DFT results

Calculations on the (010) facet of orthorhombic lutetium(III) selenide (Lu2Se3) in Immm, no. 71 (film 5.5 angstroms in thickness) with DFT-PBEsol yield an ionization potential of 5.74 eV.
With DFT (r2SCAN), we obtain for the cubic MoOSe (001) surface in P213, no. 198 (film 5.6 angstroms in thickness) (remark: doubtful: the cells may differ in a second way, such as a distortion that only some of them made, so their differences needn't come from the stated change) an ionization potential of 4.89 eV.
Measurements on GeSe (orthorhombic (GeS-type, Pnma)) find an ionisation energy of 5.47 eV (photoemission). With DFT-PBE, we obtain for an ultrathin sheet of alpha-germanium selenide in Pnma, no. 62 (2 layers thick) an ionization potential of 4.50 eV.
Calculations on the zinc-blende Si0.5Ge0.5 (110) surface (slab thickness 9.8 Å, H-passivated) with DFT-PBE yield an ionization potential of 4.52 eV.